First-principles data

Calculations on the (111) surface of In3VO6 [Ia-3] with r²SCAN+U yield a surface energy of 1.0 J m⁻². With HSE06+D3, we obtain for Li$_3$LaAs$_2$ [P$\bar{3}$m1] a net spin moment of 0.0 Bohr magnetons per atom. With r²SCAN+rVV10, we obtain for cotunnite (PbCl2) [Pnma] a crystallographic density D$_x$ of 5.97 g/cm³, an energy above the lowest-energy combination of other phases of -754 meV atom⁻¹ and a cohesion energy of 3.37 eV/atom. As measured, PbCl2 (Pnma) has a density of 5.99 g/cm³ and a cohesive energy of 191 kcal/mol (298 K). Calculations on the CaGa$_5$(10$\bar{1}$2) surface [P6/mmm] with LDA yield a surface energy of 0.6 J m⁻². With r²SCAN+rVV10, we obtain for Na$_2$Re$_3$Se$_6$ [C2/c] a K$_0$ of 41 GPa. With r²SCAN+rVV10, we obtain for RbNd$_2$CuS$_4$ [Cmcm] an average volume per atom of 25 A^3/atom. Experimentally, RbNd2CuS4 (Cmcm) has a volume of 24.82 Å³/atom (diffraction). Calculations on the TmNiGa$_4$(010) surface [Cmcm] with r2SCAN (remark: on (010), next to Tm) yield a ΔE‡_diss(H$_2$S*, r²SCAN) of 0.30 eV and an energy of the H$_2$S dissociation transition state with the r2SCAN functional of -0.547 eV. Calculations on LiNbF$_6$ [R$\bar{3}$] with r²SCAN+rVV10 yield an electron effective mass of 17.62 m0.